Q: What does WC give for intermetallic PdNi₇ (space group #12)?
A: The magnetization M is 0.60 μ_B/atom.

Q: What does PBE+D3(BJ) give for InB₃N₃As (space group #25)?
A: The calculated density is 3.121 g/cm^3, the mean nearest-neighbour distance is 1.528 angstrom, the unit cell dimension a is 2.676 angstrom, the cell length b is 6.234 angstrom, the c lattice constant is 8.423 angstrom and the mean In-site bond distance (CN = 2) is 2.166 angstrom.

Task: estimate the PW91 result for a nanosheet of niobium molybdenum sulfide (NbMoS₄).
Answer: workfunction 6.04 eV

Task: estimate the PW91 result for zinc hafnium oxide (ZnHfO₃) (space group #161) (remark: doubtful: it includes the strain energy of another functional's geometry).
Answer: formation energy -2.63 eV per atom

Q: What does DFT-PBEsol give for ZrAu2 (space group I4/mmm)?
A: The N(E) within ~0.2 eV of EF is 0.544 states/eV per atom, the mean magnitude of the group velocity on the Fermi surface is 2.486 10⁵ m/s, the Drude plasma energy ħω_p averaged over directions is 2.466 eV, the in-plane Drude plasma frequency is 2.635 eV, the c-axis unscreened plasma energy is 2.085 eV and the bulk resistivity × MFP, directional mean is 30.18 10⁻¹⁶ Ω m².

Q: What does DFT-PBEsol give for silver niobium sulfide (Ag₃NbS₄) (space group #215)?
A: The softest optical mode frequency at q = 0 (negative if unstable) is 50.28 cm⁻¹.

Q: What does DFT-r2SCAN give for GeC (space group P3m1) (-4.5% biaxial strain in the (0001) plane)?
A: The energy difference ΔE with respect to the unstrained lattice is 85.36 meV/atom and the mean in-plane stress (negative in compression) is -27.89 GPa.

Q: What does mBJ give for Mg₂TiSiO₆ (space group #148) (R3̄ ordered phase, 100% dissimilar pairs)?
A: The conduction-band effective mass is 3.71 mₑ.

Q: What does PBE+D3 give for lithium chloride (LiCl) (space group #186)?
A: The static relative permittivity is 4.6.
In experiments on LiCl (Fm-3m), the static permittivity is 11.05 (298 K, at 2 MHz).

Task: estimate the DFT-PBEsol result for NiPd (space group Pm-3m) (at 1.5 GPa).
Answer: mean magnitude of the group velocity on the Fermi surface 2.921 10⁵ m/s, spin polarization near the Fermi level -44.57 %, single-crystal elastic constant C11 178.7 GPa, single-crystal elastic constant C12 205.6 GPa, single-crystal elastic constant C44 136.3 GPa and maximum local spin moment 0.677 μ_B

Task: estimate the SCAN result for TaC (space group F-43m).
Answer: average volume per atom 13.8 A^3/atom
In experiments on TaC (Fm-3m), the volume is 11.04 Å³/atom (diffraction).

Task: estimate the DFT-PBE result for ordered Hf₀.₅Zr₀.₅NbO₄ (space group #10) (under uniaxial strain of +1.6% in the [001] direction, other dimensions fixed).
Answer: energy difference ΔE with respect to the unstrained lattice 2.540 meV/atom and uniaxial stress (+ tensile, − compressive) 5.327 GPa